MoLi2O4 (No. 31) | r2SCAN+rVV10 | formation energy: -2.29 eV per atom; vs experiment: MoLi2O4 (R-3): formation enthalpy = -1520 kJ/mol (298.15 K, National Bureau of Standards evaluation of thermochemical measurements)
AuLi3S2 (No. 72) | r2SCAN+D4 | volume: 16.9 Å³ per atom; vs experiment: volume = 17.04 Å³/atom (153 K, diffraction)